formula; space group; case; measured; theory; remark; result
Fe2P-type palladium silicide; -; -1% biaxial strain in the (10-10) plane; unstrained Pd2Si (P-62m): volume = 13.94 Å³/atom (diffraction); PET-OMAD-S (machine-learned potential); -; volume 13.8 Å³ per atom
Sn6SSeTe4; Cm, #8; -; -; DFT (r2SCAN); doubtful: the gap is so narrow that the bands may be inverted; mean electron mass 0.33 electron masses
W4SO7; R3; -; -; DFT (r2SCAN); -; "reflectance at 589 nm 54.43 %; refractive index at 589 nm 1.929; extinction coefficient at 589 nm 2.890; refractive index at 193 nm 2.133; extinction coefficient at 193 nm 1.370"
triiron aluminide; Fm-3m, #225; -2% biaxial strain in the (111) plane; "Fe3Al (DO3, Fm-3m): density = 6.72 g/cm³ (listed for Cr-containing Fe3Al (about 5% Cr, minor Mo, Nb, Zr, B)); unstrained Fe3Al (Fm-3m): a = 5.79 Å (295 K, room-temperature experimental value quoted from earlier work)"; DFT (PBEsol); -; "lattice constant a 5.603 Å; density 7.348 g/cm³; mean distance to the nearest neighbour 2.409 Å; shortest distance from Al to its first shell of neighbours 2.413 Å; longest distance from Al to its first shell of neighbours 2.466 Å; strain normal to the (111) plane 0.880 %"
YIn2AlN4; I4/mmm; -; -; DFT (PBEsol); -; volume 12.1 Å³ per atom
CuSn2Sb3; Cc, #9; at 2 GPa; -; N12; -; density of states within about 0.4 eV of the Fermi level 0.148 states/eV per atom
AuCu2Sn3; P63/mmc; -; -; MS1; doubtful: it includes the strain energy of another functional's geometry; energy of formation -0.17 eV per atom
ZnHfN2; I41/amd, #141; -; -; RS-DDH; -; theoretical band gap 1.88 eV
calcite-type gallium borate; -; -; volume = 8.53 Å³/atom (100 K, diffraction); hybrid DFT (HSE06); -; volume 8.6 Å³ per atom
Nb3B4; Immm, #71; +1.2% uniaxial strain along [100]; -; DFT (PBEsol); -; "density of states within about 0.2 eV of the Fermi level 0.288 states/eV per atom; energy relative to the unstrained cell 2.255 meV/atom; uniaxial stress, positive in tension 5.981 GPa"
BaNi3Si; P4/nmm, #129; -; -; DFT (r2SCAN); -; "density 6.655 g/cm³; mean distance to the nearest neighbour 2.504 Å; lattice constant a 5.958 Å; lattice constant c 4.801 Å; mean distance from the Ni site to its first shell of neighbours 2.342 Å"
CsCl-type RhIn; Pm-3m; +0.5% biaxial strain in the (110) plane; -; DFT (LDA); -; "density of states within about 0.2 eV of the Fermi level 0.636 states/eV per atom; mean Fermi velocity 3.659 10⁵ m/s"
BaSrCuAsO; P-1, #2; -; -; DFT (PBEsol); -; energy of formation -1.45 eV per atom
Bi2InS4I; C2/m, #12; -; -; PET-MAD-S 1.6 (machine-learned potential); -; bulk modulus 28 GPa
Ba2STe; P4/nmm; -; -; hybrid DFT (HSE06); -; theoretical band gap 2.58 eV
Cs2FeF6; P-3m1, #164; spins alternating (10-11) planes; -; DFT (PBEsol); -; volume 17.9 Å³ per atom
RhCu2; Cmcm, #63; on the lattice of NiCu2; -; DFT (PBEsol); -; "density of states within about 0.2 eV of the Fermi level 0.972 states/eV per atom; shear modulus (Hill average) 88.27 GPa; Young's modulus (Hill average) 243.6 GPa; Poisson's ratio (Hill average) 0.380; longitudinal speed of sound in a polycrystal 6.259 km/s; transverse speed of sound in a polycrystal 2.756 km/s"
CuAuAl2Se4; I-4; -; -; DFT (PBEsol); -; volume 22.5 Å³ per atom
Au4CoSn2S7; C2; -; -; DFT (r2SCAN); not the ground state; volume 24.5 Å³ per atom
Al4ZrGeO10; Amm2; -; -; AM05; -; mean electron mass 0.57 electron masses
CaOsFeP2; I-4m2, #119; -; -; DFT (PBEsol); -; energy of formation -0.79 eV per atom
MoWTiHf2N5; Imm2; -; -; DFT (PBEsol); -; energy of formation -1.27 eV per atom
SrCaIrGaO6; Cm, #8; -1% uniaxial strain along [001]; -; DFT (r2SCAN); -; "longest distance from Sr to its first shell of neighbours 2.568 Å; mean transverse strain 0.364 %"
Pb7SnS6Se2; P2/m, #10; -; -; TM; doubtful: it includes the strain energy of another functional's geometry; energy of formation -0.57 eV per atom